Compound & Symmetry & Case & Functional & Result & experiment \\
\hline
M-yttrium tantalate & - & Ir_Y defect, 1 in 4 & GAM & calculated largest E_g near the Fermi energy 1.609 eV; calculated electronic gap between occupied and empty levels 1.609 eV & undoped YTaO4 (C2/c): band gap = 5.0 eV (transmittance) \\
Ba3Pt7Cu2 & R-3m & neutral Ba vacancy (20-fold site), 36-atom cell & DFT-PBEsol & N(E) within ~0.4 eV of E_F 0.471 states/eV per atom & - \\
TeOSe & #11 & Sb_Se defect, 1 in 8 & r2SCAN+D3(BJ) & calculated largest E_g near the Fermi energy 0.669 eV; calculated electronic gap between occupied and empty levels 0.492 eV & - \\
L12 TiCo3 & - & - & PBEsol+DMFT & maximum PM-phase persistent d-shell moment 0.374 Bohr magnetons; largest instantaneous d-shell moment m_inst 1.617 Bohr magnetons & - \\
ScPd6Sb & P4/mmm & neutral O interstitial, 32-atom cell & DFT-PBEsol & N(E) within ~0.4 eV of E_F 0.436 states/eV per atom & - \\
YCuOSe & P4/nmm & Ni substituting for Cu, 1 in 8 & optB86b-vdW+U & cell spin magnetic moment 0.999 Bohr magnetons; largest local spin magnetic moment μ_spin 0.873 Bohr magnetons & - \\
K2Ag2TiS4 & P1 & - & DFT-PBEsol & V/N 24.1 Å3/atom & - \\
Ca4IrZn & #15 & (001)-oriented surface, 5.5 Å film & DFT-PBEsol & N(E) within ~0.2 eV of E_F 0.865 states/eV per atom & - \\
SrZnOTe & Cmc21 & - & DFT-r2SCAN & V/N 23.7 Å3/atom & - \\
lithium aluminium hydride (LiAlH4) & #88 & (001)-oriented surface, 10.4 Å film & DFT-HSE06 & surface energy 0.12 J/m² & - \\
Ir2In5 & - & (001) film, about 11 Å thick, with Zn for the outermost In & DFT-PBEsol & average nearest-neighbor distance ⟨d_NN⟩ 2.620 Å; vertical height h between the lowest and highest atoms 10.22 Å; nearest-neighbour distance from a substitution site to the rest of the slab 2.642 Å & - \\
Pd7Al3 & #12 & (110)-oriented surface, 15.4 Å film & DFT-r2SCAN & average nearest-neighbor distance ⟨d_NN⟩ 2.510 Å; z_max − z_min of the slab's atomic positions 14.43 Å; shortest interatomic distance 2.442 Å & - \\